First-principles data

Calculations on PbZrO3 (#140) with DFT-PBEsol yield a volume per atom of 14 Å³/atom. When PbZrO3 (Pbam) is measured, the volume is 14.27 Å³/atom (100 K, diffraction). Calculations on Co2Cd2N (#65) with DFT-PBE (remark: not the ground state) yield a volume per atom of 14 Å³/atom. With DFT-PBEsol, we obtain for cubic BaTiO3 (Pm-3m) (-0.5% uniaxial strain along [110]) a total energy per atom referenced to zero strain of 0.316 meV per atom and a uniaxial stress (+ tensile, − compressive) of -1.511 GPa. With EAM (force field), we obtain for Cu3Ni (#221) a G_Hill of 61.11 GPa, a VRH-averaged elastic modulus E of 158.9 GPa, a C11 of 177.2 GPa, a C12 of 110.3 GPa, a C44 of 91.41 GPa and a Poisson's ratio from the Hill-averaged bulk and shear moduli of 0.300. Calculations on InNaO (#123) with DFT-PBEsol yield a N(E) within ~0.2 eV of EF of 0.222 states/eV per atom. Calculations on Rb2ClBr (#123) (ε_biax = +3% in the (001) plane) with PET-OMAD-S (machine-learned potential) yield a total energy per atom referenced to zero strain of 7.363 meV per atom and a mean in-plane stress (negative in compression) of 1.184 GPa. Calculations on HfGeSi2O8 (#6) with PET-OMAD-S+D3(BJ) (machine-learned potential) (remark: without LO-TO splitting) yield a highest-frequency Γ mode without LO–TO splitting of 899 1/cm. Calculations on TiTa2C3 (#164) with rev-vdW-DF2 (remark: doubtful: it includes the strain energy of another functional's geometry) yield an enthalpy of formation of -0.8 eV per atom. Calculations on Pd2NiSi6 (I4/mmm) (on the lattice of Co2NiSi6) with DFT-PBEsol yield a frequency of the lowest Γ-point optical mode (negative values denote imaginary frequencies) of 69.59 1/cm. With DFT-PBE, we obtain for ScInN2 (P4/mmm) a volume per atom of 12 Å³/atom. With DFT (r2SCAN), we obtain for γ-TiH (#131) ((001) plane strained biaxially by +2.4%, remaining dimensions unchanged) (remark: without LO-TO splitting) a highest-frequency Γ mode without LO–TO splitting of 1372 1/cm. Calculations on TiBiO3 (#221) with DFT (r2SCAN) yield a volume per atom of 12 Å³/atom. With PET-OMat-S (machine-learned potential), we obtain for SrCrO2 (#123) a volume per atom of 14 Å³/atom. With PET-OMat-S (machine-learned potential), we obtain for Ba3SrSi8 (#155) (ε_biax = -0.8% in the (11-20) plane) a volume per atom of 25 Å³/atom. Calculations on NiO (P42/mmc) (+1% uniaxial strain along [100]) with SevenNet-l3i5 (machine-learned potential) yield a frequency of the lowest Γ-point optical mode (negative values denote imaginary frequencies) of 111.1 1/cm. With HSE06@PBE, we obtain for willemite-II Si3N4 (#220) (ε_[111] = +0.75%, uniaxial) a theoretical smallest valence-to-conduction band gap at the same k-point of 5.676 eV. In experiments on unstrained Si3N4 (γ, spinel, Fd-3m), the band gap is 5.05 eV (direct).